Calculated properties

BiSb3STe5 (Cm, No. 8) | PBE+D3(BJ) | volume 30.5 Å³/atom
TaP (P-6m2, No. 187) | DFT-PBEsol | volume 15.5 Å³/atom
MnFe2Si (Fm-3m, No. 225) | MACE-MPA-0 (machine-learned potential) | volume 10.9 Å³/atom [measured: volume 10.92 Å³/atom (diffraction)]
BaSiN2 (Cmce) | DFT-PBE | volume 15.7 Å³/atom [measured: volume 15.09 Å³/atom (150 K, diffraction)]
1T-TiSe2 (P-3m1) | rev-vdW-DF2 | volume 21.4 Å³/atom [measured: volume 21.60 Å³/atom (diffraction)]
In4AlP3As2 (Cm, No. 8) | MACE-MPA-0 (machine-learned potential) | volume 26.4 Å³/atom
YInO3 (R32, No. 155) | DFT (LDA) | volume 13.1 Å³/atom [measured: YInO3 (P63cm): volume 13.86 Å³/atom (diffraction)]
RuCoNi3Al5 (Amm2, No. 38) | DFT-PBE | volume 12.4 Å³/atom